crystal & symmetry & case & theory & remark & result & expt. \\
\hline
LaRuCrSi2 & I-4m2 & - & HSE06 & - & magnetic moment per atom 0.5 Bohr magnetons per atom & - \\
Ir-Cu compound IrCu₅ & P4/mmm, no. 123 & - & BEEF-vdW & - & enthalpy of formation 0.1 eV per atom & - \\
Ti₂ScN (titanium scandium nitride) & P6₃/mmc, no. 194 & - & r2SCAN & - & electronic DOS in a window of about ±0.2 eV centered on the Fermi energy 1.026 states/eV per atom & - \\
PbSnSe3 & Amm2 & - & WC & doubtful: it includes the strain energy of another functional's geometry & enthalpy of formation -0.2 eV per atom & - \\
Sr-Ir-Pt-In compound Sr₂IrPt₃In₄ & P-4m2, no. 115 & pressurized to 3 GPa & r2SCAN & doubtful: the k-mesh, or the interpolation on it, may be too coarse & lattice constant a 4.467 Å; cell parameter along the c axis 11.16 Å; d_min(Sr–first shell) 3.393 Å; d_max from Sr to its first coordination shell 3.673 Å & - \\
Al₂Cr₅CN₂ & R-3m, no. 166 & ferromagnetic & PBEsol & - & electronic DOS in a window of about ±0.4 eV centered on the Fermi energy 0.842 states/eV per atom; spin polarisation near the Fermi level 29.90 %; highest spin magnetic moment among all atomic sites 1.931 μ_B & - \\
ordered W₀.₀₆₂₅Mo₀.₉₃₇₅ & Pm-3m, no. 221 & - & r2SCAN & - & average volume per atom 16 Å³/atom & - \\
Mn-Ga-Sn compound Mn₅Ga₂Sn & I-4m2, no. 119 & - & PBEsol & not the ground state & electronic DOS in a window of about ±0.4 eV centered on the Fermi energy 0.978 states/eV per atom; highest spin magnetic moment among all atomic sites 2.849 μ_B & - \\
V4Pt & Fmmm & at 12 GPa & PBEsol & - & incompressibility 270 GPa & - \\
WMn₂AlB₄ (tungsten manganese aluminum boride) & Pmmm, no. 47 & - & BEEF-vdW & - & magnetic moment per atom 0.3 Bohr magnetons per atom & - \\
CoSn₂Si₂ (cobalt tin silicide) & C2/m, no. 12 & - & PBEsol & - & electronic DOS in a window of about ±0.2 eV centered on the Fermi energy 0.466 states/eV per atom & - \\
Co-Ga-Sn compound Co₄Ga₃Sn & P4/mmm, no. 123 & +0.75% uniaxial strain parallel to [100] & MS2 & - & calculated bandgap energy 0.0 eV & - \\
CaMgTi4O10 & Amm2 & - & PET-OMat-S+D3(BJ) (machine-learned potential) & - & average volume per atom 14 Å³/atom & - \\
SnBr₂ (tin bromide) & P-3m1, no. 164 & fixed GeBr₂ cell & rev-vdW-DF2 & - & elastic constant C33 52.81 GPa; elastic constant C44 17.38 GPa; ν (Hill average) 0.356 & - \\
HfO₂ (hafnium oxide) & Pmn2₁, no. 31 & applied [100]–[010] shear of +2.25% & HSE06+BSE & - & binding energy of the first direct exciton 0.605 eV; refractive index n at 589 nm with electron-hole interaction 2.235 & unstrained HfO2 (phase not stated): refractive index 1.95 (infrared) \\
hcp Lu & - & +1.5% uniaxial strain parallel to [11-20] & HSE06 & - & calculated bandgap energy 0.0 eV & unstrained Lu (P63/mmc): band gap 0 eV (a metal, no gap) \\